Simulation summary

When GeSi5N8 (Pm) (-0.75% biaxial strain in the (001) plane) is calculated with DFT (PBE), the maximum first-shell Si–neighbour separation r$_{max}$ is 1.764 Å and the lattice strain perpendicular to the (001) planes is 0.549 %.
When ScGaO3 (R3c) (+2% biaxial strain in the (0001) plane) is calculated with DFT (PBE), the lattice strain perpendicular to the (0001) planes is -1.622 %.
We ran SevenNet-l3i5 (machine-learned potential) on CaZn5 (P6/mmm) and found that its volume per atom is 18.0 Å³ per atom.
When Al3GaO6 (Cm) is calculated with HSE06@PBE, the computed band gap E$_{g}$ is 5.45 eV. Experimentally, Al3GaO6 (alloy, R-3c) has a band gap of 7.88 eV (film, XPS energy-loss onset).
We ran PET-OMat-S (machine-learned potential) on Pb2HgTe3 (Immm) and found that its E$_{form}$ is -0.25 eV/atom.
We ran DFT (PBEsol) on a nanosheet of Mo$_{2}$SSe$_{3}$ (+1.5% biaxial strain in its plane) (remark: doubtful) and found that its electron affinity is 3.93 eV.
We ran DFT (PBEsol) on monoclinic SnGeSi$_{2}$O$_{8}$ (#10) and found that its E$_{form}$ is -2.11 eV/atom.
We ran HSE06@PBE on hexagonal BaCl$_{2}$ (#189) and found that its computed direct band gap is 5.831 eV.
We ran MACE-MPA-0 (machine-learned potential) on In3GaN4 (P-43m) (remark: without LO-TO splitting) and found that its ω$_{max}$(Γ) is 585 1/cm.
We ran DFT (PBEsol) on BaHCl (P63/mmc) (on the lattice of SrHCl) and found that its min. optical phonon freq. at Γ (imag. as negative) is 85.23 1/cm.
We ran DFT (PBEsol) on ilmenite-type SnTiO$_{3}$ and found that its E$_{form}$ is -2.44 eV/atom.
When hexagonal MnB$_{2}$ (#191) (+2.25% biaxial strain in the (0001) plane) is calculated with AM05, the electronic density of states near the Fermi level (within about 0.4 eV) is 0.272 states/eV per atom and the maximum local spin moment is 2.218 μ_B. As measured, unstrained MnB2 (P6/mmm) has an ordered moment of 2.6 μB (for Mn, 77 K).
We ran rigid-ion Morse (force field) on orthorhombic TiSiO$_{4}$ (#51) and found that its volume per atom is 20.0 Å³ per atom.
When tetragonal Pb$_{2}$ZrTiO$_{6}$ (#123) is calculated with mBJ, the direction-averaged hole mass m$_{h}$ (harmonic mean) is 0.536 m0.
When trigonal Mg$_{2}$CoF$_{6}$ (#163) is calculated with PBE+U, the maximum local spin moment is 2.790 μ_B.
We ran MACE-MPA-0+D3(BJ) (machine-learned potential) on tetragonal LuTaO$_{4}$ (#115) and found that its E$_{form}$ is -3.37 eV/atom.
When SnSi9 (I-4) is calculated with DFT (PBEsol) (remark: doubtful), the electron effective mass is 0.26 m0.
We ran DFT (PBEsol) on monoclinic Sr$_{6}$Ru$_{2}$ZnO$_{12}$ (#12) and found that its unit-cell edge length a is 16.43 Å, its lattice parameter b is 5.474 Å, its c is 6.883 Å, its crystallographic density D$_{x}$ is 5.761 g cm⁻³, its average nearest-neighbour interatomic distance is 2.095 Å and its cell angle beta (conventional cell) is 113.4 °.
We ran WC on monoclinic NiZnGa$_{4}$ (#12) and found that its electronic density of states near the Fermi level (within about 0.2 eV) is 0.320 states/eV per atom.
When ZrMoN2 (P-6m2) (+1.5% biaxial strain in the (0001) plane) is calculated with DFT-LDA, the electronic density of states near the Fermi level (within about 0.2 eV) is 0.286 states/eV per atom and the average v$_{F}$ is 2.277 10⁵ m/s.
When rhombohedral Li$_{2}$ZrTeO$_{6}$ (#146) is calculated with DFT (PBEsol), the volume per atom is 10.8 Å³ per atom. Measurements on Li2ZrTeO6 (R3) find a volume of 10.69 Å³/atom (diffraction).
We ran EAM (force field) on CoPt2Ni (Pmmm) and found that its bulk modulus B$_{0}$ is 224 GPa.
We ran PET-OMat-S (machine-learned potential) on moganite (SiO$_{2}$) (+1% uniaxial strain along [001]) and found that its strain energy is 0.349 meV/atom and its uniaxial stress (+ tensile, − compressive) is 0.833 GPa.
When orthorhombic TaNbN$_{2}$ (#44) (-2% biaxial strain in the (100) plane) is calculated with PET-OMAD-S (machine-learned potential), the strain energy is 18.41 meV/atom and the ⟨σ$_{∥}$⟩ (tension positive) is -14.70 GPa.
We ran DFT (PBEsol) on cubic SrTiO$_{3}$ (-1% uniaxial strain along [001]) and found that its min. optical phonon freq. at Γ (imag. as negative) is -95.80 1/cm and its ε$_{∞}$ (isotropic average) is 6.368. When unstrained SrTiO3 (cubic perovskite, Pm-3m) is measured, the electronic permittivity is 5.1 (single crystal, ellipsometry).
We ran rev-vdW-DF2 on Pt5SSe6Te3 (P3m1) and found that its E$_{form}$ is -0.35 eV/atom.
When B2 PtAl (Pm-3m) is calculated with DFT (PBE) (remark: doubtful: it includes the strain energy of another functional's geometry), the E − E(P213) is 112.6 meV/atom.
We ran DFT (PBEsol) on Al3GaSb2As2 (Pmm2) and found that its crystallographic density D$_{x}$ is 4.358 g cm⁻³, its average nearest-neighbour interatomic distance is 2.531 Å, its unit-cell edge length a is 4.187 Å, its lattice parameter b is 4.188 Å, its c is 11.82 Å and its average distance from the Ga site to its 4 nearest neighbors is 2.559 Å.
We ran GW (G0W0@PBEsol) on 2H delafossite AgAlO$_{2}$ (+0.5% biaxial strain in the (0001) plane) and found that its computed band gap E$_{g}$ is 2.75 eV. In the lab, unstrained AgAlO2 (orthorhombic β, Pna21) shows a band gap of 2.95 eV.
When Li2N2S3O3 (C2) (+1% uniaxial strain along [100]) is calculated with DFT (PBE), the computed direct band gap is 1.069 eV.
When monoclinic Ni$_{3}$Pd (#12) is calculated with WC, the computed band gap E$_{g}$ is 0.00 eV.
We ran r2SCAN meta-GGA on rhombohedral CoPSe$_{3}$ (#148) (remark: doubtful: the average over energy may be far from the value at the Fermi level itself, and can even change the other way) and found that its electronic density of states near the Fermi level (within about 0.2 eV) is 0.223 states/eV per atom.